Calculated properties

Crystal, Space group, Case, Theory, Remark, Electron affinity [eV], experiment
rhombohedral BN, -, "2D sheet, 2L", DFT (LDA), doubtful, 1.82, "BN (cubic, F-43m): electron affinity -0.3 eV"
HfO2, -, "(100) film, about 9 Å thick, with Ti for the outermost Hf", DFT-PBEsol, -, 4.35, -
Na1 P1 Sn1, "P63mc, No. 186", "(11-20) face, film 7.9 angstroms in thickness", TPSS, -, 2.57, -
Ga3PAsSb, P3m1, "(11-20) surface, 4.1 Å film", DFT-PBEsol, -, 3.80, -
Al6 As2 P1 Sb3, "Cm, No. 8", "(010) face, film 12.5 angstroms in thickness", DFT-PBEsol, -, 4.37, -
Cu3 In1 O2, "R-3m, No. 166", "(0001) face, film 6.5 angstroms in thickness", DFT-r2SCAN, -, 3.76, -
B1 Li1 Se2, "P3m1, No. 156", "(11-20) face, film 7.0 angstroms in thickness", PBE+D3(BJ), -, 3.42, -
S2 W1, "P63/mmc, No. 194", "2D sheet, 2L", DFT-r2SCAN, -, 3.96, "S2 W1 (R3m): electron affinity 3.62 eV (film, 1 layer, inverse photoemission with UPS)"